Simulation summary

DFT-PBE gives fluorite hafnium(II) hydride (space group Fm-3m) (remark: without LO-TO splitting) a maximum zone-center phonon frequency (no LO-TO splitting) of 1259 cm^-1.
MACE-MPA-0 (machine-learned potential) predicts that CrP (space group P-6m2) has a total energy with respect to the Pnma structure of 114.6 meV per atom.
GFN1-xTB (tight binding) predicts that NbSi3C2Ge2 (space group Amm2) (remark: doubtful: it relaxed to a cell whose proportions differ from the given one's by over 8%; without LO-TO splitting) has a maximum zone-center phonon frequency (no LO-TO splitting) of 865 cm^-1.
SevenNet-0+D3(BJ) (machine-learned potential) predicts that ordered WS1.25Te0.75 (space group Pm) has a VRH shear modulus G of 15.09 GPa, a Young's modulus E in the Hill approximation of 41.07 GPa and a Poisson's ratio νH in the Hill approximation of 0.360.
As measured, unstrained TlTe (I4/mcm) has a volume of 32.37 Å³/atom (diffraction). DFT-PBE predicts that TlTe (space group I4/mcm) (-1% biaxial strain in the (100) plane) has a V/N of 34 Å^3/atom.
DFT-r2SCAN gives CoAl3 (space group P4/mmm) (+0.8% (001) biaxial strain) a perpendicular strain ε⊥ along the (001) normal of -0.822 %.
DFT (LDA) predicts that NbWSe2Te2 (space group P3m1) (+3% (0001) biaxial strain) has an electronic density of states near the Fermi level (within about 0.2 eV) of 0.576 states/eV per atom.
RPBE predicts that Nb2WMoS8 (space group Pmm2) (+2% (010) biaxial strain) has an electronic density of states near the Fermi level (within about 0.4 eV) of 0.416 states/eV per atom.
HSE06@PBE gives HfPtS4 (space group P2/m) (-2.4% (100) biaxial strain) a computed bandgap of 1.2 eV.
DFT-PBEsol gives InAl3O6 (space group R3) (on the lattice of InGa3O6) a nearest-neighbor distance averaged over all atoms of 1.956 Å and an average distance from the Al site to its 6 nearest neighbors of 2.000 Å.
Experiment gives In0.5Ga0.5N (alloy, wurtzite, P63mc) a band gap of 1.75 eV (film, 295 K, optical absorption). HSE06@PBE gives ordered In0.5Ga0.5N (space group P3m1) (+1% (10-10) biaxial strain) a computed direct gap Eg,dir of 1.209 eV.
DFT-PBE gives TiVP2 (space group Imm2) a lattice parameter a of 3.198 Å, a unit-cell parameter b of 3.262 Å, a lattice parameter c of 11.11 Å, a density of 4.609 g/cm^3, a nearest-neighbor distance averaged over all atoms of 2.431 Å and a minimum distance from P to its nearest neighbors of 2.389 Å.
DFT-PBEsol gives zinc germanium dinitride (space group R-3m) a ΘD (elastic) of 590.0 K.
DFT-r2SCAN gives HfTa2Nb2N5 (space group I4mm) an electronic density of states near the Fermi level (within about 0.2 eV) of 0.334 states/eV per atom.
DFT-PBEsol gives Sr2GeReO6 (space group P-3m1) (remark: not the ground state) a net spin moment of 0.3 μB per atom.
WC gives ordered RuSn0.25Si0.75 (space group R3) (using the Ru4GeSi3 cell parameters) (remark: doubtful: the gap is so narrow that the bands may be crossed or inverted) a computed bandgap of 0.0 eV.